Pb₄Pt₃Sn₅O₂₄(201) surface (#3) by r²SCAN+rVV10 => E_vac − E_VBM 6.9 eV
inverse trirutile Cr₂WO₆ by HSE06 => calculated smallest direct band-gap energy E_g,dir 3.08 eV, calculated fundamental gap including spin–orbit effects 2.82 eV
ordered Cs₀.₅Na₀.₅Se (#194) by HSE06 => calculated band-gap energy 1.5 eV
HgAlSiO₄(OH) (#62) by DD-RSH-CAM with spin-orbit coupling => calculated band-gap energy 5.2 eV
BiVWO₇ (#4) by HSE06 => calculated smallest direct band-gap energy E_g,dir 3.02 eV, calculated fundamental gap including spin–orbit effects 2.62 eV
Th₁₃O₁₄Te₁₂ (#139) by r²SCAN+rVV10 => mean atomic volume 21 Å3/atom
Heusler Co₂HfGa by r2SCAN => net magnetic moment μ 0.0 μB/atom [experiment: saturation moment per atom 0.15 μB]
ThN₂ (#12) by r2SCAN => G-modulus 64 GPa, modulus of elasticity in tension 167 GPa